MnPtBr6 (R-3) was studied in vdW-DF-cx, where its largest on-site spin moment equals 4.063 μB.
Within LC-ωPBE, F6Li2MoNa (#148) (-3% [0001] uniaxial strain) is found to have a largest on-site spin moment of 2.023 μB, an energy difference ΔE with respect to the unstrained lattice of 2.651 meV/atom and a uniaxial stress (+ tensile, − compressive) of -2.201 GPa.
Within DFT (r2SCAN), CoRuF6 (R-3) (at 3 GPa) is found to have a largest on-site spin moment of 2.789 μB.
Within PBEsol0, AcCuTeO6 (P312) (+3.6% shear strain between [11-20] and [0001]) is found to have a largest on-site spin moment of 1.020 μB.
Within hybrid DFT (HSE06), AlCoHfRu (#216) (using the HfRuIrAl cell parameters) is found to have a largest on-site spin moment of 0.001 μB.
manganese thiochromite (MnCr2S4) (#2) was studied in OFR2, where its largest on-site spin moment equals 3.958 μB. Experiment gives MnCr2S4 (Fd-3m) an ordered moment of 4.7 μB (powder, for Mn, 4.2 K, neutron diffraction).
BeMn4Se2Te3 (#8) (using the BeCd4Se2Te3 cell parameters) was studied in DFT (PBEsol), where its largest on-site spin moment equals 4.480 μB.
CsI3V (#194) was studied in hybrid DFT (HSE06) (remark: not the ground state), where its largest on-site spin moment equals 2.817 μB. In experiments on it, the ordered moment is 1.64 μB (for V, extrapolated to 0 K, by neutron scattering).
C2CdNiO6 (#148) ((0001) in-plane biaxial strain of +2%) was studied in PBEsol+SOC, where its largest on-site spin moment equals 1.586 μB and its maximum on-site orbital magnetic moment (absolute value) equals 0.152 μB.
Ba2LaO6Ru (#148) (-1% [11-20] uniaxial strain) was studied in mTASK (remark: not the ground state), where its largest on-site spin moment equals 2.242 μB. Experimentally, unstrained Ba2LaO6Ru (P-1) has an ordered moment of 1.96 μB (powder, for Ru, neutron diffraction).
Within DSH, F6In2MnZn (#225) is found to have a largest on-site spin moment of 4.543 μB.
NiPbF6 (R-3) was studied in hybrid DFT (HSE06), where its largest on-site spin moment equals 1.805 μB.
CoGa2Se4 (#121) (using the MnGa2Se4 cell parameters) was studied in hybrid DFT (HSE06), where its largest on-site spin moment equals 2.611 μB.
Within DFT (r2SCAN), CsOsF6 (R-3m) (+3.6% shear strain between [1-100] and [11-20]) is found to have a largest on-site spin moment of 1.674 μB, an energy difference ΔE with respect to the unstrained lattice of 0.754 meV/atom and a shear stress τ of 0.362 GPa.
CoO6PbRu (#149) (at 6 gigapascals) was studied in hybrid DFT (HSE06), where its largest on-site spin moment equals 1.763 μB.
Within hybrid DFT (HSE06), F6FeRh (#148) is found to have a largest on-site spin moment of 4.262 μB.